Calculated properties

When CrMoN₃F₃ (space group Cm) is calculated with DFT-PBEsol, the mass density is 3.612 g/cm³, the average nearest-neighbor distance is 1.760 angstrom, the unit-cell parameter a is 7.502 angstrom, the lattice parameter b is 7.718 angstrom, the c is 3.924 angstrom and the β angle of the conventional unit cell is 91.90 °. We ran HSE06@PBE on wurtzite boron nitride and found that its calculated VBM–CBM gap is 6.60 eV. In the lab, BN (h-BN, P63/mmc) shows a band gap of 6.1 eV. When CoVP₂O₈ (space group P2₁/m) is calculated with PBE+U, the V/N is 12.0 Å^3/atom. When BaSrZr₂O₆ (space group P4/mmm) (at 1.5 GPa) is calculated with DFT-r2SCAN, the unit-cell parameter a is 5.893 angstrom, the c is 4.165 angstrom, the mass density is 5.780 g/cm³, the average nearest-neighbor distance is 2.254 angstrom, the shortest bond length from Ba to its first coordination sphere is 2.946 angstrom and the maximum first-shell bond length around barium is 2.963 angstrom. We ran PW91 on zinc-blende GaN (space group F-43m) (remark: without LO-TO splitting) and found that its maximum zone-center phonon frequency (no LO-TO splitting) is 516 cm⁻¹. In experiments on GaN (F-43m), the highest zone-centre phonon is 552 cm⁻¹. When tiemannite (mercuric selenide) is calculated with DFT-PBEsol, the G_VRH is 14.46 GPa, the isotropic Young's modulus in the Voigt–Reuss–Hill (VRH) scheme is 39.66 GPa, the single-crystal elastic constant C11 is 61.55 GPa, the single-crystal elastic constant C12 is 46.47 GPa, the single-crystal elastic constant C44 is 22.32 GPa and the Poisson's ratio (Voigt–Reuss–Hill average) is 0.372. Measurements on it find a shear modulus of 14.8 GPa (isotropic average of measured elastic constants), a C11 of 69 GPa (0 K, 10 MHz ultrasonic pulse-echo), a C12 of 44 GPa (cubic), a C44 of 23 GPa (single crystal) and a Poisson's ratio of 0.361 (isotropic average of measured elastic constants). We ran PET-OMat-S (machine-learned potential) on Ba₄BiSb (space group I4mm) and found that its V/N is 45.4 Å^3/atom. When Fe₆PdSn₄ (space group R3̄m) is calculated with PET-OMat-S (machine-learned potential), the V/N is 15.9 Å^3/atom. When a two-dimensional (2D) nanosheet of ScSbSeTe₂ is calculated with DFT-PBEsol, the calculated VBM–CBM gap is 0.78 eV. When FeB-type YNi (space group Pnma) is calculated with PET-OMAD-S (machine-learned potential), the V/N is 19.4 Å^3/atom. In the lab, it shows a volume of 20.34 Å³/atom (diffraction). We ran DFT-PBEsol on orthorhombic La-123 and found that its DOS within ~0.4 eV of EF is 0.427 states/eV per atom. When WMoSe₄ (space group P6̄m2) (strained +1.2% in shear between [11̄00] and [112̄0]) is calculated with PBE0@PBE, the calculated VBM–CBM gap is 1.85 eV. Measurements on Mo0.5W0.5Se2 (monolayer, P63/mmc) find an optical gap of 1.65 eV (monolayer, 12 K, photoluminescence). We ran rev-vdW-DF2 on Ru₂Br₃I₃ (space group Amm2) (+2.4% biaxial (100) strain at constant perpendicular cell length) and found that its DOS within ~0.2 eV of EF is 0.797 states/eV per atom. When NbMoS4 (space group P-3m1) (+1.6% biaxial strain in the (0001) plane) is calculated with LDA (VWN) (remark: doubtful: the average over energy may be far from the value at the Fermi level itself, and can even change the other way), the DOS within ~0.4 eV of EF is 0.363 states/eV per atom. When Cd3ZnSe4 (space group P3m1) (+1.5% shear strain between [11-20] and [1-100]) is calculated with HSE06@PBE, the calculated Eg^dir is 1.326 eV. When ZrTi₃O₈ (space group P2) (+1.6% [001] uniaxial strain, lateral dimensions fixed) is calculated with SCAN (remark: doubtful), the electron effective mass m* is 4.36 m_e.